Computed values

According to DFT (r2SCAN), LaLiB2O5 (space group C2221) has an electronic part of the relative permittivity at the r²SCAN level of 3.14.
According to DFT (r2SCAN), Rb2Be3C4N8 (space group C222) has a mass per unit volume of 2.41 g/cm3, an energy above the convex hull of competing phases of -36 meV/atom and a cohesive energy of 5.38 eV/atom.
According to a study of an altermagnet's splitting in HSE06 (with r2SCAN's k-mesh correction), FeO(OH) (iron oxyhydroxide) (space group Pna21) has an average altermagnetic splitting ⟨ΔE⟩ from HSE06 of 0.088 eV.
According to r2SCAN+U, CrFe3Li4O8 (space group R-3m) has a stabilization energy of the lowest collinear or noncollinear state relative to the ferromagnet of 34 meV per magnetic atom.
Experiment gives SnCl2 (Pnma) a density of 3.95 g/cm³ (given as specific gravity) and a cohesive energy of 870.6 kJ/mol, or 3.008 eV per atom (enthalpy of atomisation at 298.15 K). According to r2SCAN+rVV10, SnCl2 (space group Fm-3m) has a mass per unit volume of 3.89 g/cm3, an energy above the convex hull of competing phases of 72 meV/atom and a cohesive energy of 3.18 eV/atom.
At the DFT (r2SCAN) level, CoMnO3(OH) (space group P21/m) shows a calculated min. direct gap of 0.93 eV.
At the DFT (r2SCAN) level, Sc2MgSiO6 (space group R3) shows a net magnetization of 0.00 μB/atom.
According to DFT (r2SCAN), In4PtLa (space group Cmcm) has a K0 of 77 GPa.
At the DFT (r2SCAN) level, Ni3YB2 (space group P6/mmm) shows a net magnetization of 0.00 μB/atom.
At the HSEsol level, AuLi2P (space group P63/mmc) shows a net magnetization of 0.00 μB/atom.
At the DFT (r2SCAN) level, Pb2Tl4Rh3 (space group I4/mcm) shows a K0 of 83 GPa.
At the DFT (r2SCAN) level, Ni5TiKAs2 (space group P4/mmm) shows a modulus of elasticity in shear of 40.6 GPa and a Young's modulus of 103 GPa.
At the r2SCAN+rVV10 level, NiC2N4H2 (nickel hydrogencyanamide) (space group Pnnm) shows a ΔHf of 0.01 eV/atom.
According to hybrid DFT (HSE06), half-Heusler IrZrAs has a calculated energy band gap of 1.06 eV.
At the DFT (r2SCAN) level, CrSrSb (space group Pnma) shows a site magnetic moment (max.) of 4.02 μB, a magnetic polarization J of 0.00 T and an energy by which FM order is favored over the best competing order of -108 meV per magnetic atom.
At the r2SCAN+rVV10 level, RbB3O5 (space group P212121) shows a K0 of 29 GPa.
At the r2SCAN+rVV10 level, CdPbCaCl6 (space group P-6) shows a V/N of 22.3 A^3/atom.
According to DFT (r2SCAN), UBiSe (space group P4/nmm) has a mass per unit volume of 10.32 g/cm3, an energy above the convex hull of competing phases of -34 meV/atom, a cohesive energy of 4.50 eV/atom and a DOS at the Fermi level of 0.40 per eV per atom.
At the DFT (r2SCAN) level, CaEuAs (space group R3m) shows a mass per unit volume of 4.10 g/cm3, an energy above the convex hull of competing phases of 123 meV/atom, a cohesive energy of 3.42 eV/atom and a DOS at the Fermi level of 0.45 per eV per atom.
At the PBE+U level, Cr2CsF6 (space group Imma) shows a ΔHf of -3.05 eV/atom.
At the DFT (r2SCAN) level, CdPtNi4Mn4 (space group R-3m) shows a site magnetic moment (max.) of 3.84 μB, a magnetic polarization J of 1.68 T, a magnitude of the spin polarization at the Fermi level of 25 % and an energy by which FM order is favored over the best competing order of 29 meV per magnetic atom.
According to hybrid DFT (HSE06), RbAuBr4 (rubidium tetrabromoaurate) (space group P21/c) has a calculated min. direct gap of 2.52 eV and a calculated band gap in the presence of spin-orbit coupling of 2.40 eV.
At the DFT-PBE level, TaTiP (space group Pnma) shows a mass per unit volume of 9.25 g/cm3, an energy above the convex hull of competing phases of 5 meV/atom, a cohesive energy of 6.56 eV/atom and a DOS at the Fermi level of 0.53 per eV per atom.
At the DFT (r2SCAN) level, Mg3Fe2SnS8 (space group R-3m) shows a site magnetic moment (max.) of 3.57 μB, a magnetic polarization J of 0.00 T and an energy by which FM order is favored over the best competing order of -85 meV per magnetic atom.
In experiments on CuIr2S4 (Fd-3m), the density is 7.84 g/cm³ (cuproiridisite). According to DFT-PBE, thiospinel CuIr2S4 (space group Fd-3m) has a mass per unit volume of 7.84 g/cm3, an energy above the convex hull of competing phases of -28 meV/atom, a cohesive energy of 4.73 eV/atom and a DOS at the Fermi level of 0.61 per eV per atom.
According to DFT (r2SCAN), KTi4CO4 (space group R-3m) (no spin) has a calculated energy band gap of 0.00 eV.
Measurements on Hf3N4 (I-43d) find a bulk modulus of 227 GPa (cubic (c-Hf3N4)). According to DFT-PBE, cubic hafnium(IV) nitride has a K0 of 206 GPa.
At the DFT (r2SCAN) level, TiCs2SiO5 (space group C2/m) shows a mass per unit volume of 3.84 g/cm3, an energy above the convex hull of competing phases of 38 meV/atom and a cohesive energy of 5.55 eV/atom.
In the lab, CaMn3O6 (P21/c) shows a volume of 10.85 Å³/atom (diffraction). According to DFT (r2SCAN), CaMn3O6 (space group R3) has a V/N of 10.7 A^3/atom.
At the r2SCAN+U level, Ni3LiNa2O6 (space group P-1) shows a V/N of 9.4 A^3/atom.
According to an independent-particle absorption spectrum (PBE, shifted to HSE06's gap), LuDyS3 (space group R3) (gap: HSE06, wavelength: 589, thickness: 500) (remark: 4f levels left out) has a calculated energy of the absorption threshold above the fundamental gap of 0.45 eV, a polarization anisotropy of the absorption onset of 0.03 eV, an absorption coefficient at 589 nm of 0.00 per μm, a theoretical maximum solar cell efficiency for a film 500 nm thick of 1.0 %, a refractive index at a wavelength of 589 nm of 2.55 and a double refraction for 589 nm light of 0.071.
At the r2SCAN+rVV10 level, CuLuP2Se6 (space group P21) shows a ΔHf of -0.62 eV/atom.